Simulation summary

Crystal; Space group; System; experiment; Method; Remark; Result
ilmenite-type MgGeO3; -; -0.5% uniaxial strain along [1-100]; -; PET-OMAD-S (machine-learned potential); -; "strain energy per atom 0.216 meV per atom; uniaxial stress (tension positive) -1.406 GPa"
Al2SSeTe; No. 1; -; -; DFT (r2SCAN); -; "lowest photon energy hν with α ≥ 10 μm⁻¹ 3.481 eV; reflectance R at λ = 589 nm 20.05 %; RI at 589 nm 2.621; imaginary refractive index (589 nm) 0.017; RI at 193 nm 2.294; imaginary refractive index (193 nm) 2.170"
Pb5HgS4Se2; No. 187; -; -; SevenNet-0 (machine-learned potential); without LO-TO splitting; highest-frequency Γ mode without LO–TO splitting 243 cm-1
CsNbS3; No. 38; -; -; TASK; -; effective mass of electrons 0.98 mₑ
CaPt2Au4; No. 139; +2.4% uniaxial strain along [110]; -; DFT (r2SCAN); -; mean strain normal to the load axis -0.708 %
TiFe3Al2; No. 123; -; -; EAM (force field); -; B_0 87 GPa
La2NiZnO6; No. 12; -; -; AM05+U; -; theoretical lowest direct band-gap energy E_dir 1.111 eV
Ag2MgZrSeS3; No. 6; -; -; hybrid DFT (HSE06); -; theoretical lowest direct band-gap energy E_dir 1.822 eV
beta-TeO3; -; -0.8% uniaxial strain along [0001]; unstrained TeO3 (R-3c): volume = 11.35 Å³/atom (diffraction); DFT-PBEsol; -; cell volume per atom 11.7 A^3/atom
Co6Pd2SiGe3; No. 156; on the lattice of Co6Ni2SiGe3; -; DFT-PBEsol; -; "average nearest-neighbor distance ⟨d_NN⟩ 2.302 Å; average Pd-site bond length (first coordination sphere) 2.610 Å"
ReFe; Pmma; -; -; hybrid DFT (HSE06); -; theoretical E_g 0.00 eV
C3H12AlN; R3m; at 3 GPa; -; PET-OMat-S+D3(BJ) (machine-learned potential); -; cell volume per atom 7.7 A^3/atom